PBE+D3(BJ) gives rhombohedral LAO (space group R-3c) (+3% (11-20) biaxial strain, out-of-plane dimension fixed) a theoretical band gap of 3.40 eV. As measured, unstrained LaAlO3 (perovskite, R-3c) has a band gap of 5.6 eV.
DFT-PBEsol predicts that CrWO4 (space group P-42_1m) has a net moment of 0.00 μB/atom.
PBE+D3 predicts that zinc sulphide (space group P3m1) has a theoretical smallest direct gap of 2.159 eV. In experiments on ZnS (β, zincblende, F-43m), the band gap is 3.84 eV.
GFN1-xTB (tight binding) gives GeSi2N4 (space group P21/m) (+0.5% uniaxial strain along [001]) a mean electron mass of 0.95 m_e.
SevenNet-l3i5 (machine-learned potential) gives SnGeS3Se (space group P1) (-1.5% isotropic strain within the (001) plane) a volume of 28.9 Å³/atom.
DFT-PBE predicts that GaScN2 (space group P3m1) has a hole mass (harmonic mean over directions) of 2.549 m_e.
SevenNet-0 (machine-learned potential) predicts that L12 Fe3Ni (space group Pm-3m) has a longitudinal speed of sound in a polycrystal of 5.176 km/s, a transverse speed of sound in a polycrystal of 2.062 km/s and an elastic Debye temperature of 307.3 K.
DFT (LDA) gives In4Se3S (space group P3m1) (ordering with P3m1 symmetry, 0% of pairs unlike) (remark: doubtful: it includes the strain energy of another functional's geometry) an energy of formation of -0.54 eV/atom.
DFT-r2SCAN predicts that MoW2Ta (space group C2/c) has a volume of 16.3 Å³/atom.
SevenNet-l3i5 (machine-learned potential) predicts that CdBa3F8 (space group Pm) has an energy of formation of -3.45 eV/atom.
DFT-PBEsol gives a sheet of In6TeSSe4 (+0.8% uniaxial strain in its plane, at right angles to a shortest lattice vector) a theoretical band gap of 1.38 eV.
DFT-PBEsol gives SnGeN2 (space group I-42d) (8 GPa) a density of states within about 0.2 eV of the Fermi level of 0.024 states/eV per atom.
DFT-PBE gives CdHf2 (space group I4/mmm) a density of states within about 0.2 eV of the Fermi level of 0.607 states/eV per atom and a mean Fermi velocity of 3.623 10⁵ m/s.
DFT-PBEsol predicts that In2Au4Rb (space group I4/mcm) (uniaxial strain ∥ [001]: +1.6%, transverse dimensions constant) (remark: doubtful) has an energy relative to the unstrained cell of 3.118 meV/atom.
DFT-PBEsol predicts that fluorite-type lanthanum dihydride has a density of states within about 0.2 eV of the Fermi level of 0.315 states/eV per atom, a mean Fermi velocity of 5.115 10⁵ m/s, a shear modulus (Hill average) of 32.94 GPa, a Young's modulus (Hill average) of 84.92 GPa, an elastic constant C11 of 92.22 GPa and an elastic constant C12 of 54.42 GPa.
SevenNet-0 (machine-learned potential) predicts that RuNi3Ge3Si (space group Pm) (+2.4% biaxial strain in the (001) plane, other dimensions held) (remark: doubtful: it relaxed to a cell whose proportions differ from the given one's by over 8%) has an energy relative to the unstrained cell of 14.96 meV/atom and a mean in-plane stress, positive in tension of 6.821 GPa.
LAK predicts that Pt3CoSi4 (space group Pm) has a density of states within about 0.2 eV of the Fermi level of 0.250 states/eV per atom.
MS2 predicts that Zn3Rb2GeAs4 (space group C222) (+2% (001) biaxial strain, out-of-plane dimension fixed) (remark: doubtful) has a density of states within about 0.2 eV of the Fermi level of 0.102 states/eV per atom.
DFT-r2SCAN gives GaIn2Cu3O6 (space group C2/m) (remark: doubtful: it includes the strain energy of another functional's geometry) an energy of formation of -1.35 eV/atom.
DFT-PBEsol gives In2CO (space group R-3m) a lowest optical phonon at the zone centre (negative if imaginary) of -69.11 cm⁻¹.
MACE-MPA-0 (machine-learned potential) predicts that TiIrO4 (space group Pmmm) has a shear modulus (Hill average) of 63.87 GPa and a Young's modulus (Hill average) of 174.2 GPa.
revTPSS gives Pd2CaAs2 (space group I4/mmm) (lattice parameters set to LaPd2As2 values) a density of states within about 0.2 eV of the Fermi level of 0.407 states/eV per atom.
DFT-PBEsol predicts that SnCSi6 (space group R3m) has a theoretical band gap of 0.00 eV.
DFT-PBEsol gives ZrHfN2 (space group P4/mmm) a lattice constant a of 3.194 Å, a lattice constant c of 13.60 Å, a density of 10.69 g/cm³ and a mean distance to the nearest neighbour of 2.247 Å.
DFT-PBE gives a sheet of InBi2SbTe6 (remark: doubtful) an electron affinity of 4.75 eV.
PET-OMat-S+D3(BJ) (machine-learned potential) predicts that Na2SnMoO6 (space group R-3) has a volume of 11.8 Å³/atom.
PBEsol0 gives SnCs2Cl3I3 (space group R3m) a theoretical band gap of 2.36 eV.
LAK gives FePd3 (space group C2/m) a density of states within about 0.2 eV of the Fermi level of 0.692 states/eV per atom, a mean Fermi velocity of 4.175 10⁵ m/s, a spin polarisation near the Fermi level of -68.20 % and a largest spin moment on one atom of 3.427 μB. In experiments on FePd3 (Cu3Au (L1_2) type, ordered, Pm-3m), the ordered moment is 3 μB (for Fe, extrapolated to 0 K, neutron diffraction and magnetization).
DFT-r2SCAN gives SnZrBa2O6 (space group Fm-3m) (shear strain of +3.6% between the [001] and [110] directions) a static permittivity of 24.5.
PET-MAD-S 1.6 (machine-learned potential) predicts that hcp ruthenium metal has a volume of 13.5 Å³/atom. Experiment gives it a volume of 13.57 Å³/atom (diffraction).
PBE+D3(BJ) predicts that SnZrS2Se2 (space group P3m1) has a hole mass (harmonic mean over directions) of 0.333 m_e.
MACE-MPA-0 (machine-learned potential) predicts that CuCl (space group Fm-3m) has a volume of 17.0 Å³/atom. When CuCl (P63mc) is measured, the volume is 21.25 Å³/atom (diffraction).